BaSeS (Cc) / DFT-PBE / formation energy -1.4 eV/atom
chalcopyrite BeSnAs2 (I-42d), (110) surface, 15.8 Å film / RPBE / ionization potential 4.7 eV
Y3LiS3Se2 (P-62m) / MACE-MPA-0 (machine-learned potential) / bulk modulus 38 GPa
cobalt ditelluride, (010)-oriented film, film thickness ~9 Å / DFT-PBEsol / lattice constant a 3.862 Å / lattice constant b 5.261 Å / mean distance to the nearest neighbour 2.471 Å / height between the outermost atoms 8.074 Å
bixbyite In2O3 (Ia-3), Cd substituting for In (site 2 of 2), 1 in 16 / DFT-PBEsol / lattice constant a 10.19 Å / mean distance from the doped site to its 6 nearest neighbours 2.259 Å / change in volume per atom 0.485 %
GaAlInB5N8 (Pm) / DFT-PBEsol / mean distance from Al to its 4 nearest neighbours 1.825 Å / mean distance from In to its 4 nearest neighbours 2.022 Å
argutite (germanium oxide) / DFT (LDA) / volume 9 Å³/atom [experiment: volume 9.23 Å³/atom (diffraction)]
pyrite copper ditelluride, neutral missing Te atom (VTe), periodic cell with 24 atoms / optB88-vdW / density of states within about 0.4 eV of the Fermi level 0.598 states/eV per atom
InGaPAs (Cm), neutral P interstitial, 36-atom cell / HSE06@PBE / theoretical widest gap near the Fermi level 0.729 eV / theoretical gap between filled and empty levels 0.729 eV / net spin moment of the cell 1 μB / largest spin moment on one atom 0.126 μB
Zr2HfN3 (I4/mmm), (001) slab, slab thickness = 20.6 Å / DFT (LDA) / work function 2.5 eV
GaInO3 (R3c), W replacing In (WIn), 1 of 8 replaced / DFT-PBEsol (remark: doubtful: the moment doesn't fit the electron count, so bands are partly filled on this k-mesh) / net spin moment of the cell 2.482 μB / largest spin moment on one atom 1.003 μB
Mo2Ti2CN3 (Imm2), (100) slab, slab thickness = 4.3 Å / DFT-PBEsol / surface energy 3.0 J/m2
AlIn3P3Sb (Pmm2) / PET-OMat-S (machine-learned potential) / volume 27 Å³/atom
zirconium titanate (C2/m), (110) slab, slab thickness = 11.0 Å / DFT (LDA) / electron affinity 4.1 eV
RuCuAl4 (P4/nmm) / WC (remark: doubtful: it includes the strain energy of another functional's geometry) / formation energy -0.2 eV/atom
Ni3Pd (Pmmn) / PET-OMat-S (machine-learned potential) / bulk modulus 186 GPa